DFT results

Crystal, Space group, System, Theory, Remark, Result, measured
Sn3Cd3Se2Te4, "C2/m, no. 12", -, r²SCAN+SOC, -, E_f -0.4 eV/atom, -
TaNiCuAl, F-43m, -, DFT (r2SCAN), -, E_f -0.3 eV/atom, -
Cu8Pt3Ni, "P-3m1, no. 164", -, hybrid DFT (HSE06), -, mean atomic volume 13 Å³ per atom, -
Ru2SrGeP, "I4mm, no. 107", -, MS-PBEl, -, mean atomic volume 19 Å³ per atom, -
SnAlLa2, "Amm2, no. 38", -, TPSS, -, D(E) averaged from about 0.2 eV below to about 0.2 eV above E_F 1.042 states/eV per atom; average v_F 2.297 10⁵ m/s, -
TiNa2Rb2Te4, "C222, no. 21", -, HISS, -, computed energy gap 2.3 eV, -
AlWO4, "Cmmm, no. 65", -, HSE03, -, D(E) averaged from about 0.2 eV below to about 0.2 eV above E_F 0.066 states/eV per atom, -
PdRh2Zr, "P4/mmm, no. 123", -, DFT (r2SCAN), -, mean atomic volume 15 Å³ per atom, -
GaNi2Co, "P4/mmm, no. 123", -2% axial strain in the [001] direction, DFT (r2SCAN), -, mean atomic volume 11 Å³ per atom, -
GeSi6C, "P3m1, no. 156", -, hybrid DFT (HSE06), without LO-TO splitting, maximum zone-center phonon frequency (no LO-TO splitting) 663 cm⁻¹, -
CaCs2GeCl6, "Fm-3m, no. 225", -, vdW-DF3-opt2, without LO-TO splitting, maximum zone-center phonon frequency (no LO-TO splitting) 274 cm⁻¹, -
wurtzite BeTe, "P6_3mc, no. 186", external pressure of 2 GPa, PET-OMat-S (machine-learned potential), without LO-TO splitting, maximum zone-center phonon frequency (no LO-TO splitting) 522 cm⁻¹, "BeTe (F-43m): highest zone-centre phonon = 461 cm⁻¹ (film, Raman scattering)"
Zn3Au2CuPd6, "Cmmm, no. 65", external pressure of 20 GPa, vdW-DF2, -, D(E) averaged from about 0.4 eV below to about 0.4 eV above E_F 0.264 states/eV per atom, -
Cu2MgCa3, "P4/mmm, no. 123", -1% isotropic strain within the (100) plane, DFT (PBEsol), -, mean atomic volume 24 Å³ per atom, -
Ca2SbF, "Pmmn, no. 59", -, hybrid DFT (HSE06), -, computed E_g (direct) 1.594 eV, -
MgPbSSe, "P-4m2, no. 115", -, GW (G0W0 from r²SCAN), -, computed energy gap 1.8 eV, -
CdCN2, "R-3m, no. 166", -, DFT (r2SCAN), -, mean κ_lat (T = 300 K) 7.759 W/(m K); κ_lat ⊥ c at 300 K 6.593 W/(m K); phonon thermal conductivity along the c-axis at 300 K 10.09 W/(m K); direction-averaged lattice contribution to the thermal conductivity at 300 K with every element isotopically pure 7.832 W/(m K), -
ZnCuY2Sb2O2, "P-4m2, no. 115", -, hybrid DFT (HSE06), -, min. optical phonon freq. at Γ (imag. as negative) 54.77 cm⁻¹, -
Fe4MoSc, "F-43m, no. 216", -, OFR2, doubtful, E_f 0.0 eV/atom, -
Tl2MgBaCl6, "R-3, no. 148", -, DFT (PBEsol), -, elastic tensor component C33 22.75 GPa; elastic tensor component C44 8.81 GPa; Poisson's ratio from the Hill-averaged bulk and shear moduli 0.349; longitudinal wave velocity of the polycrystalline aggregate 2.716 km s⁻¹; transverse wave speed c_T in a polycrystalline solid 1.308 km s⁻¹; Debye temperature from elastic constants 140.9 K, -
YNaF4, "P4/mmm, no. 123", -, DFT (LDA), -, mean atomic volume 12 Å³ per atom, -
Heusler GaMnCo2, "Fm-3m, no. 225", +3% axial strain in the [111] direction, DFT (r2SCAN), -, net magnetization 1.1 μB per atom, "unstrained GaMnCo2 (L21 full Heusler, Fm-3m): saturation moment per atom = 1 μB (single crystal, SQUID magnetometry)"
VLiCsKTe4, "I-4, no. 82", -, DFT (PBEsol), -, computed E_g (direct) 0.712 eV, -
V3IrGeSi3, R3, -, DFT (PBEsol), -, E_f -0.5 eV/atom, -
Ga3AlP2As2, Amm2, -, r²SCAN+D3(BJ)-ATM, -, computed E_g (direct) 1.696 eV, -
Al3AgFeMn, "I4/mmm, no. 139", -, AM05, -, net magnetization 0.4 μB per atom, -
P2S3, "P2_1/c, no. 14", constrained to the As2S3 lattice, r²SCAN+D3(BJ)-ATM+SOC, -, computed energy gap 2.3 eV, -
AlGaCu2S2Se2, "C2, no. 5", -, hybrid DFT (HSE06), -, computed E_g (direct) 2.182 eV, -
YLiSe2, "P-3m1, no. 164", -, DFT (PBEsol), -, min. optical phonon freq. at Γ (imag. as negative) 124.0 cm⁻¹; mean clamped-ion dielectric constant 7.428; zero-frequency electronic refractive index (directional average) 2.725; birefringence n_∥ − n_⊥ relative to the optic axis -0.275, -
FeSi-type MnSi, -, -, DFT (r2SCAN), -, D(E) averaged from about 0.2 eV below to about 0.2 eV above E_F 0.277 states/eV per atom; near-E_F spin polarization -50.39 %; largest on-site spin moment 2.251 μB, "ordered moment = 0.4 μB (B20, for Mn, approximate, low-temperature helical phase)"
Ba2LiAuAs2, P-6m2, -1% biaxial strain in the (10-10) plane, DFT (PBEsol), without LO-TO splitting, maximum zone-center phonon frequency (no LO-TO splitting) 362 cm⁻¹, -
FeC2N2S2, "C2/m, no. 12", +1.5% axial strain in the [100] direction, HISS, not the ground state, net magnetization 0.6 μB per atom, -